{"compound": "Ti6Al4Bi", "space_group": "P4/nmm", "method": "r2SCAN meta-GGA", "bulk modulus [GPa]": 109}
{"compound": "ScPt3", "space_group": "P63/mmc, no. 194", "method": "r2SCAN meta-GGA", "bulk modulus [GPa]": 215}
{"compound": "Mg2Zr5O12", "space_group": "P1, no. 1", "method": "r2SCAN meta-GGA", "bulk modulus [GPa]": 189}
{"compound": "ordered Sr0.2Ca0.8O", "space_group": "I4/m, no. 87", "method": "r2SCAN meta-GGA", "bulk modulus [GPa]": 111}
{"compound": "RuPdZnTe", "space_group": "P-4m2, no. 115", "method": "r2SCAN meta-GGA", "bulk modulus [GPa]": 37}
{"compound": "ThNi5", "space_group": "P6/mmm, no. 191", "method": "r2SCAN meta-GGA", "bulk modulus [GPa]": 173}
{"compound": "YHf2WRe5", "space_group": "C2221, no. 20", "method": "r2SCAN meta-GGA", "bulk modulus [GPa]": 246}
{"compound": "zinc iodide (ZnI2)", "space_group": "I41/acd, no. 142", "method": "r²SCAN+rVV10", "bulk modulus [GPa]": 12}
{"compound": "Ba4TcO6", "space_group": "I4/mmm, no. 139", "method": "r2SCAN meta-GGA", "bulk modulus [GPa]": 99}
{"compound": "double perovskite Ba2SmSbO6", "method": "r2SCAN meta-GGA", "bulk modulus [GPa]": 141}
{"compound": "CsBaBiTeO6", "space_group": "F-43m", "method": "r2SCAN meta-GGA", "bulk modulus [GPa]": 124}
{"compound": "TmPt4", "space_group": "Imma, no. 74", "method": "r2SCAN meta-GGA", "bulk modulus [GPa]": 204}
{"compound": "LiTb2Ni2", "space_group": "P4/mbm, no. 127", "method": "r2SCAN meta-GGA", "bulk modulus [GPa]": 65}
{"compound": "La3Al2B3O12", "space_group": "Ia-3d, no. 230", "method": "r2SCAN meta-GGA", "bulk modulus [GPa]": 205}
{"compound": "TaNbAuC", "space_group": "R-3m, no. 166", "method": "r2SCAN meta-GGA", "bulk modulus [GPa]": 212}
{"compound": "RaBa3O4", "space_group": "Pm-3m", "method": "r2SCAN meta-GGA", "bulk modulus [GPa]": 73}
{"compound": "Na3B3Te2O12", "space_group": "Ia-3d, no. 230", "method": "r2SCAN meta-GGA", "bulk modulus [GPa]": 179}
{"compound": "rossite CaV2O6·4H2O", "method": "r2SCAN meta-GGA", "bulk modulus [GPa]": 45}
{"compound": "Ba16SrV7I48", "space_group": "P-1, no. 2", "method": "r²SCAN+U+rVV10", "bulk modulus [GPa]": 21}
{"compound": "fergusonite lanthanum niobate", "space_group": "C2/c, no. 15", "method": "DFT (PBEsol)", "bulk modulus [GPa]": 127, "measured": "bulk modulus = 111 GPa (high-pressure study to 3.3 GPa)"}
{"compound": "Si4O7Te", "space_group": "P-62c, no. 190", "method": "r2SCAN meta-GGA", "bulk modulus [GPa]": 17}
{"compound": "CsSc4Ir12Zn2Sn2", "space_group": "I4/mmm, no. 139", "method": "r2SCAN meta-GGA", "bulk modulus [GPa]": 90}
{"compound": "Li8Hf7N12", "space_group": "C2/m", "method": "DFT-LDA", "bulk modulus [GPa]": 173}
{"compound": "indium(I) selenide (In2Se)", "space_group": "P63/mmc, no. 194", "method": "r2SCAN meta-GGA", "bulk modulus [GPa]": 30}